DFT results

Within DFT (PBE), zinc-blende InSb (space group #216) (remark: doubtful: it includes the strain energy of another functional's geometry) is found to have an energy of formation of -0.10 eV/atom. In the lab, it shows a formation enthalpy of -0.158 eV/atom.
Within SevenNet-0 (machine-learned potential), cubic Pb3EuTe4 (space group #221) is found to have an energy of formation of -0.76 eV/atom.
Within DFT (r2SCAN), rhombohedral Ce2NAs (space group #166) is found to have an energy of formation of -1.50 eV/atom.
B27 TiSi was studied in rVV10 (remark: doubtful: it includes the strain energy of another functional's geometry), where its energy of formation equals -0.66 eV/atom. As measured, it has a formation enthalpy of -39.2 kcal/mol, or -0.85 eV/atom (298 K).
trigonal AlGa2InSb4 (space group #156) was studied in DFT (LDA) (remark: doubtful: it includes the strain energy of another functional's geometry), where its energy of formation equals -0.12 eV/atom.
Within DFT (r2SCAN), orthorhombic BiSbSe3 (space group #62) (remark: doubtful: it includes the strain energy of another functional's geometry) is found to have an energy of formation of -0.35 eV/atom.
Within DFT (PBEsol), monoclinic AlGa (space group #8) is found to have an energy of formation of 0.02 eV/atom.
orthorhombic InNi2Sb (space group #31) was studied in PET-OMat-S (machine-learned potential) (remark: doubtful: it relaxed to a cell whose proportions differ from the given one's by over 8%), where its energy of formation equals -0.14 eV/atom.
A sheet of TaPtAs2Br2 (space group Pm) (1 layer) was studied in optB88-vdW (remark: doubtful: it includes the strain energy of another functional's geometry), where its energy of formation equals -0.35 eV/atom.
Na2TaNbO6 (space group C2) was studied in DFT (LDA) (remark: doubtful: it includes the strain energy of another functional's geometry), where its energy of formation equals -2.91 eV/atom.
Within MACE-MPA-0+D3(BJ) (machine-learned potential), rhombohedral TiCaO3 (space group #148) is found to have an energy of formation of -3.35 eV/atom. As measured, TiCaO3 (β) has a formation enthalpy of -1660.6 kJ/mol (298 K).
Within DFT (PBEsol), rhombohedral KCsGe2I6 (space group #160) is found to have an energy of formation of -0.98 eV/atom.
HfSnS4 (space group P2/m) was studied in DFT (LDA) (remark: doubtful: it includes the strain energy of another functional's geometry), where its energy of formation equals -1.04 eV/atom.
monoclinic Hf2In2O7 (space group #12) was studied in SevenNet-l3i5+D3(BJ) (machine-learned potential), where its energy of formation equals -2.56 eV/atom.
Within PET-MAD-S 1.6 (machine-learned potential), CaAgP (space group P-62m) is found to have an energy of formation of -0.88 eV/atom.
Within DFT (r2SCAN), rhombohedral Ta3CP2 (space group #155) is found to have an energy of formation of -0.59 eV/atom.